First-principles data

Crystal & Space group & System & Method & Remark & Result & experimental value \\
\hline
Li2MnSnSe4 & I-4 & -1.5% biaxial strain in the (001) plane & DFT-HSE06 & - & magnetic moment per atom 0.00 Bohr magnetons per atom & - \\
Li$_{3}$Sc$_{3}$Ag$_{3}$Al$_{2}$Ga & Imm2 & (001) biaxial strain, ε = -1% & PET-MAD-S 1.6 (machine-learned potential) & - & mean atomic volume 16.8 Å³/atom & - \\
NiNO$_{2}$F$_{6}$ & Cmmm & P = 1.5 GPa & r2SCAN+D3(BJ) & doubtful: two programs disagree under rVV10 & cell length a 6.204 angstrom & - \\
LaIrGe & P6$_{3}$/mmc & - & MS1 & doubtful: it includes the strain energy of another functional's geometry & E$_{form}$ -0.83 eV atom⁻¹ & - \\
Li3ScAs2 & P-3m1 & - & DFT-r2SCAN & - & E$_{form}$ -1.08 eV atom⁻¹ & - \\
Li$_{2}$TeSeO$_{6}$F$_{2}$ & Cm & - & SevenNet-l3i5+D3(BJ) (machine-learned potential) & - & isotropic shear modulus μ (Hill approximation) 10.33 GPa; Young's modulus (Voigt–Reuss–Hill average) 26.56 GPa; Γ-point frequency of the computational cell's topmost phonon branch 949.9 cm-1; E$_{mix}$ (ref. LiSeO$_{3}$F and LiTeO$_{3}$F, both C2/m) 9.486 meV atom⁻¹; ν$_{H}$ 0.286 & - \\
anticotunnite Li$_{2}$O & - & -1% [010] uniaxial strain & AM05 & - & mean atomic volume 7.8 Å³/atom & unstrained Li2O (Fm-3m): volume 8.22 Å³/atom (diffraction) \\
TiMo$_{3}$ & Immm & - & DFT-r2SCAN & - & volumetric mass density 8.924 g/cm^3; average nearest-neighbor distance ⟨d$_{NN}$⟩ 2.696 angstrom; cell length a 3.159 angstrom; cell parameter along the b axis 4.415 angstrom; cell length c 8.958 angstrom; mean radius of the first coordination shell around the molybdenum site 2.863 angstrom & - \\